AgAu₂Ni in F4̄3m
functional: r²SCAN
atomic volume: 15.8 Å3/atom

FeMoSi₂ in P2₁
functional: PBEsol
atomic volume: 12.6 Å3/atom

GeSb₂Se₄ in R3m
functional: rev-vdW-DF2
atomic volume: 26.0 Å3/atom

ScPb2TaO6 in Pmm2
functional: PBE
atomic volume: 14.2 Å3/atom

AlCu₂Ir in Cmmm
functional: SevenNet-l3i5 (machine-learned potential)
atomic volume: 13.4 Å3/atom

TiAl in P-6m2, -1% biaxial strain in the (0001) plane
functional: PBE
atomic volume: 16.5 Å3/atom

NbSi₈TiV₂ in Pmm2, +2% (001) biaxial strain
functional: PET-OMat-S (machine-learned potential)
atomic volume: 14.2 Å3/atom

ThCr2Si2-type Ir₂LuSi₂
functional: CHGNet 0.3.0 (machine-learned potential)
atomic volume: 16.3 Å3/atom

HfO₈TiZr₂ in C222, -2% (001) biaxial strain
functional: PET-OMat-S (machine-learned potential)
atomic volume: 13.5 Å3/atom

ferroelectric LiNbO₃ in R3c, [112̄0] axis strained uniaxially by -1%
functional: PBEsol
atomic volume: 10.5 Å3/atom
measured: unstrained LiNbO3 (R3c): volume = 10.63 Å³/atom (293 K, diffraction)

CsLiO₆Ta₂ in R3m
functional: PBEsol
atomic volume: 13.2 Å3/atom

CaCo₃Ga₈Lu₂ in Immm
functional: PBE
atomic volume: 17.2 Å3/atom

Be₂Mn in P6₃/mmc
functional: PET-MAD-S 1.6 (machine-learned potential)
atomic volume: 8.1 Å3/atom

AgLi₂Sn in F4̄3m
functional: LDA
atomic volume: 16.2 Å3/atom
measured: volume = 17.58 Å³/atom (diffraction)

Ag₂Te in Cmce
functional: MACE-MPA-0 (machine-learned potential)
atomic volume: 24.6 Å3/atom
measured: Ag2Te (P21/c): volume = 22.56 Å³/atom (297 K, diffraction)

AlAs₂In₂Sb in P3m1
functional: PBEsol
atomic volume: 28.4 Å3/atom

AlBN2 in P3m1
functional: PBE
atomic volume: 8.4 Å3/atom

HfMoN₂ in P6̄m2
functional: PBEsol
atomic volume: 10.6 Å3/atom

MgCd3Zn2S6 in P3m1, -0.75% uniaxial strain along [1-100]
functional: PBE
atomic volume: 23.4 Å3/atom

K2SeBr6 in Fm-3m, +1% uniaxial strain along [111]
functional: MACE-MPA-0+D3(BJ) (machine-learned potential)
atomic volume: 32.4 Å3/atom
measured: unstrained K2SeBr6 (Fm-3m): volume = 30.91 Å³/atom (diffraction)

C₂Ir₅Mn₃ in Amm2
functional: PBE
atomic volume: 13.0 Å3/atom

O₂Si in P3₁21
functional: LDA
atomic volume: 12.3 Å3/atom
measured: volume = 12.54 Å³/atom (diffraction)

AlInP₂ in P3m1
functional: MACE-MPA-0 (machine-learned potential)
atomic volume: 23.6 Å3/atom

Ba₂O₆TiZr in Fm3̄m
functional: MACE-MPA-0 (machine-learned potential)
atomic volume: 14.2 Å3/atom